crystal; space group; case; experimental value; functional; remark; result
KAg3Se2; #12; +3% (010) biaxial strain, out-of-plane dimension fixed; -; r2SCAN; -; "avg. NN distance r_NN 2.783 Å; minimum first-shell distance around Ag 2.620 Å; first-shell Ag bond distance (max.) 3.245 Å"
ZrSeTe; -; freestanding sheet; -; PBEsol; -; enthalpy of formation -0.97 eV atom⁻¹
CsPbI3; Pm-3m; -; CsPbI3 (Pnma): formation enthalpy = -538.9 kJ/mol (solution calorimetry in DMSO); MS2; -; enthalpy of formation -1.17 eV atom⁻¹
cubic Mg2Ge; -; -; smallest direct gap = 1.6 eV (fluorite, Γ15 to Γ1 transition, from optical spectra); MS2; -; computed minimum direct band gap 1.470 eV
InGa2B3N6; #156; under 4.5 GPa; -; PBE; -; "cell parameter a 2.933 Å; lattice parameter c 14.83 Å; mass density 5.575 g cm⁻³; avg. NN distance r_NN 1.684 Å; minimum first-shell distance around In 2.037 Å; first-shell In bond distance (max.) 2.102 Å"
Ti2Sn3O10; P42/mnm; -; -; MACE-MPA-0 (machine-learned potential); without LO-TO splitting; ω_max(Γ) 731 cm^-1
CuIn; #164; -; -; r2SCAN; -; "mass density 7.881 g cm⁻³; avg. NN distance r_NN 2.559 Å; cell parameter a 3.305 Å; lattice parameter c 7.945 Å; avg. NN distance at the Cu site (6 neighbors) 2.559 Å"
ordered In0.75Ga0.25; #65; under 1 GPa; -; PBEsol; -; "first-shell In bond distance (max.) 3.343 Å; ΔV/V_0 -1.971 %"
ordered Ba0.5Sr0.5ZrO3; #225; -; -; PBEsol; -; "Poisson's ratio (Voigt–Reuss–Hill average) 0.254; longitudinal sound velocity v_l (polycrystalline) 7.098 km/s; polycrystalline shear wave velocity 4.076 km/s; θ_D^el 554.2 K"
chalcopyrite BeSiN2; -; under uniaxial strain of +2.4% in the [001] direction, other dimensions fixed; -; PBE; -; computed minimum direct band gap 3.680 eV
Hf2ZrTiO8; C222; +1.2% biaxial strain in the (001) plane; -; PET-OMAD-S (machine-learned potential); -; "strain-induced change in total energy 2.119 meV per atom; average in-plane normal stress (+ tensile, − compressive) 2.134 GPa"
W2C; #58; -; -; PET-OMAD-S (machine-learned potential); -; energy relative to the P-31m phase -5.65 meV per atom